Calculated properties

Tl6SI4 [P4/mnc] by PBE => lattice constant a 9.563 Å, lattice constant c 9.949 Å [experiment: a = 9.176, c = 9.588 Å (293 K, diffraction)]
bcc Cr by LAK (remark: in its own antiferromagnetic order) => magnetic moment 0.00 μB/atom
Cs2AgInCl6 double perovskite [Fm-3m] by PBEsol => lattice constant a 10.384 Å [experiment: a = 10.481 Å (cubic double perovskite (elpasolite), powder XRD)]
Cs1 Lu7 Se11 [Cmce] by BEEF-vdW => formation energy -1.80 eV/atom
α-Sn by r2SCAN0 => computed band gap 0.52 eV [experiment: band gap = 0.0 eV (α, 0 K)]
B6 Yb1 [Pm-3m] by HSE06, corrected for spin-orbit coupling => formation energy -0.43 eV/atom
Cs1 O8 Te3 Y1 [R-3] by revTPSS => lattice constant a 7.329 Å, lattice constant c 29.170 Å [experiment: a = 7.377, c = 28.933 Å (298 K, diffraction)]
Sr2PbO4-type Cd2SnO4 by r2SCANh => formation energy -1.54 eV/atom
Cu2O(SO4) [C2/m] by r2SCAN0 => magnetic moment 0.25 μB/atom [experiment: CuS0.5O2.5 (alloy, C2/m): saturation moment per atom = 0.0575 μB (along b, 1.5 K, neutron diffraction)]
delafossite CuCrO2 by r2SCAN0 => bulk modulus 184 GPa [experiment: bulk modulus = 156.7 GPa (powder, high-pressure X-ray diffraction)]
Au1 Cd1 Cs1 S2 [Cmme], on the r2SCAN+rVV10 structure by HISS => computed band gap 3.35 eV [experiment: Au1 Cd1 Cs1 S2 (orthorhombic): band gap = 3.06 eV]
Tl-2212 (Tl2Ba2CaCu2O8) by PBE+D3 => spin moment of Cu 0.00 μB